| Crystal | Symmetry | Method | Remark | Formation energy [eV per atom] | observed |
|---|---|---|---|---|---|
| AlO4Os | #14 | DFT-LDA | - | -2.27 | - |
| LaN2SeTa | #99 | SCAN+rVV10 | - | -1.62 | - |
| CsBaBr3 | Pnma | hybrid DFT (HSE06) | - | -2.30 | - |
| N8Ta5W3 | #12 | DFT (r2SCAN) | - | -0.78 | - |
| Be2Hg2STe3 | Pmm2 | PET-OMAD-S+D3(BJ) (machine-learned potential) | - | -0.22 | - |
| CuGaSn | #216 | rev-vdW-DF2 | - | -0.03 | - |
| LiO3Ta | #2 | r²SCAN+D3(BJ) | - | -2.89 | LiO3Ta (rhombohedral, R3c): formation enthalpy = -1416 kJ/mol (powder, 298 K, oxide melt solution calorimetry with thermochemical cycle) |
| HfZrAsP | P63mc | MS2 | - | -1.32 | - |
| SbAsTeSe2 | Cm | DFT-LDA | - | -0.11 | - |
| Cl2IRb | #194 | PBEsol+D3(BJ) | - | -1.32 | Cl2IRb (Pnma): formation enthalpy = -491.3 kJ/mol, or -1.273 eV/atom (powder, reaction calorimetry with aqueous silver nitrate) |
| AlIr2SiSr2 | #99 | DFT-LDA | - | -0.66 | - |
| GaNbNi6 | #123 | DFT (r2SCAN) | - | -0.30 | - |
| Rh3Al5 | Fmm2 | DFT (r2SCAN) | - | -0.73 | - |
| La2MgY | #99 | hybrid DFT (HSE06) | - | -0.06 | - |
| Ta2Cu | I4/mmm | hybrid DFT (HSE06) | - | 0.11 | - |
| PdPt7Si4 | #121 | MACE-MPA-0 (machine-learned potential) | - | -0.72 | - |
| Bi2Se2Te | #139 | DFT (PBEsol) | - | -0.06 | Bi2Se2Te (R-3m): formation enthalpy = -128 kJ/mol |
| Lu2RhZr | #123 | MS2 | doubtful: it includes the strain energy of another functional's geometry | -0.39 | - |
| Cd3S2Te2Zn | #160 | DFT-LDA | - | -0.52 | - |
| PdPt7Zr | #42 | PET-OMat-S (machine-learned potential) | - | -0.52 | - |
| SiSSe | I212121 | hybrid DFT (HSE06) | - | -0.59 | - |
| SrBiBS4 | C2/m | optB86b-vdW | doubtful: it includes the strain energy of another functional's geometry | -1.06 | - |
| In2MgN4Zr | #121 | PET-OMat-S (machine-learned potential) | - | -0.61 | - |
| Rb2NaAgTiSe4 | C222 | BEEF-vdW | - | -1.09 | - |
| Ac2CdO4 | #139 | DFT-LDA | - | -2.81 | - |
| Al2Ga3N4Sb | #160 | PBEsol+D3(BJ) | doubtful: it includes the strain energy of another functional's geometry | -0.78 | - |
| AlZn3 | #65 | r²SCAN+SOC | - | 0.03 | - |
| CdPb2Se4Sn | #160 | hybrid DFT (HSE06) | - | -0.55 | - |
| TaPt2 | Immm | PBEsol+SOC | doubtful: it includes the strain energy of another functional's geometry | -0.73 | - |
| CuNi2Si | #139 | DFT (PBEsol) | - | -0.41 | - |
| Ge3Si | P3m1 | hybrid DFT (HSE06) | doubtful: it includes the strain energy of another functional's geometry | 0.03 | - |
| TiW2 | #227 | hybrid DFT (HSE06) | doubtful: it includes the strain energy of another functional's geometry | 0.05 | - |